{"formula": "tungsten disulfide (WS2)", "sg": "#194", "case": "nanosheet, 2 monolayers", "xc": "LDA", "EA [eV]": 3.8, "measured": "WS2 (R3m): electron affinity 3.62 eV (film, 1 layer, inverse photoemission with UPS)"}
{"formula": "chromium silicon telluride (CrSiTe3)", "sg": "#148", "case": "neutral chromium self-interstitial, 30-atom simulation cell, with respect to the elemental phases", "xc": "LDA", "remark": "doubtful: it includes the strain energy of another functional's geometry", "formation enthalpy [eV]": 1.5}
{"formula": "SnPbSi2Ge4", "sg": "#8", "xc": "GFN1-xTB (tight binding)", "arithmetic mean of the Voigt and Reuss shear moduli [GPa]": 28.49, "E_Hill [GPa]": 74.71, "frequency of the highest optical mode at Γ in the computed cell [1/cm]": 341.6, "ν_VRH": 0.311, "aggregate compressional wave velocity VP [km/s]": 4.415, "transverse acoustic velocity vT in polycrystalline form [km/s]": 2.312}
{"formula": "In2TeS", "sg": "#31", "case": "(110) surface plane, 7.8-Å-thick slab", "xc": "PBEsol", "theoretical minimum direct band gap [eV]": 0.756}
{"formula": "pyrite-type tin dioxide", "xc": "PBEsol", "formation enthalpy [eV/atom]": -1.7, "measured": "SnO2 (tetragonal, P42/mnm): formation enthalpy -580.7 kJ/mol (298 K)"}
{"formula": "Li4H8O4Br3Cl", "sg": "Pm", "xc": "PBE+U", "theoretical maximum bandgap in the neighbourhood of the Fermi energy [eV]": 4.719, "theoretical occupied-unoccupied gap [eV]": 4.719}
{"formula": "ScCl3", "case": "sheet", "xc": "PBE", "unit cell dimension a [Å]": 6.488, "thickness t measured between outermost atomic centres [Å]": 2.858}
{"formula": "cadmium chloride (CdCl2)", "sg": "#12", "case": "indium at the cadmium position, sublattice concentration 1/12", "xc": "SevenNet-0+D3(BJ) (machine-learned potential)", "ΔE_sub [eV]": -0.2}